Calculated properties

InSnCu2 in No. 164, ordered, space group P-3m1, 25% unlike pairs | r2SCAN+SOC | computed band gap: 0.00 eV
Mn3Fe3Pt2Ni2 in No. 99, at a pressure of 6 GPa | HSE03 | computed band gap: 0.00 eV
Y3TaO7 in No. 63, -1% (010) biaxial strain | HSE06 | computed band gap: 5.04 eV
Ca3Cu3Ga6Sn2Si in No. 5, at a pressure of 9 GPa | HSE06 | computed band gap: 0.00 eV
Na2MgCdF6 in No. 146 | HSE06 | computed band gap: 6.46 eV
CaSi2 in No. 136 | HSE12s | computed band gap: 0.00 eV; vs measured: CaSi2 (6-layer polytype, R-3m): band gap = 0 eV (metallic, no gap)
PbMgSn3Se2Te3 in No. 38, +1% (001) biaxial strain | HSE06 | computed band gap: 0.67 eV
LaLuO3 in No. 74 | HSE06 | computed band gap: 5.26 eV; vs measured: LaLuO3 (perovskite, Pnma): optical gap = 5.6 eV
ordered Sn0.25Si0.25Ge0.5 in No. 38 | HSE06 | computed band gap: 0.54 eV
SiO2 in No. 141, -1% [100] uniaxial strain | HSE06 | computed band gap: 7.43 eV; vs measured: unstrained SiO2 (quartz, P3121): band gap = 9.0 eV (approximate)
Hf5Zn3 in No. 123, -1% (001) biaxial strain | r2SCAN | computed band gap: 0.00 eV
ordered In0.25Sc0.75N in No. 44, at the lattice parameters of GaSc3N4 | GAM | computed band gap: 1.52 eV
Y4AlAs5 in No. 87 | BEEF-vdW | computed band gap: 0.00 eV
Sr2Ti2As2OF2 in No. 139 | TPSS | computed band gap: 0.00 eV
NiIr2Cu3 in No. 47 | LDA (VWN) | computed band gap: 0.00 eV
NpPt in Cmcm, +2% biaxial strain in the (001) plane | optB88-vdW | computed band gap: 0.00 eV
Pb2SnS3 in No. 59, +1% (001) biaxial strain | HSE06 | computed band gap: 1.24 eV
ScPd4ZnGa2 in No. 123, ordered, space group P4/mmm, 67% unlike pairs | r2SCAN | computed band gap: 0.00 eV
C6H9N3S2 in P21, at 1.5 GPa | HSE06+D3(BJ) | computed band gap: 2.73 eV
1T-NbS2 | MVS | computed band gap: 0.00 eV; vs measured: NbS2 (phase not stated): band gap = 0 eV (a metal, no gap)
Sr8RuIrO12 in No. 148 | MS0 | computed band gap: 0.00 eV
AuCuO in No. 11, under biaxial strain of +1% in the (100) plane, other dimensions fixed | HSE06 | computed band gap: 1.45 eV
Y3Fe2B2N3 in I4/mmm, spins ferromagnetic | r2SCAN | computed band gap: 0.00 eV
Hf3Zr2Se7Te3 in No. 156 | HSE06+D3(BJ) | computed band gap: 0.00 eV